When C11H10O2 (P-1) is measured, the volume is 9.62 Å³/atom (293 K, diffraction). r²SCAN+rVV10 predicts that C11H10O2 [P-1] has a volume of 9.0 Å³ per atom.
DFT (r2SCAN) gives CaPt6Ga12 [R-3m] a volume of 17.1 Å³ per atom.
DFT (r2SCAN) gives Sc$_6$Rh$_5$Ga [#71] a volume of 16.9 Å³ per atom.
DFT (r2SCAN) predicts that LaAuZnGa$_2$ [#119] has a volume of 20.2 Å³ per atom.
DFT (r2SCAN) predicts that HfZrO [#14] has a volume of 15.6 Å³ per atom.
r²SCAN+rVV10 gives KNaNpBr$_6$ [#163] a volume of 35.4 Å³ per atom.
r²SCAN+rVV10 gives NaAg2OsCl8 [P2/m] a volume of 23.6 Å³ per atom.
r²SCAN+rVV10 predicts that Rb$_2$ZrTiS$_5$ [#36] has a volume of 27.6 Å³ per atom.
DFT (r2SCAN) predicts that InGa$_2$Sn$_2$ [#139] has a volume of 25.4 Å³ per atom.
DFT (r2SCAN) predicts that SrPt$_2$Sn$_2$ [#11] has a volume of 23.2 Å³ per atom.
DFT (r2SCAN) predicts that BaZn2F7 [Cmmm] has a volume of 13.1 Å³ per atom.
DFT (r2SCAN) gives BaAu$_4$In$_3$ [#123] a volume of 25.4 Å³ per atom.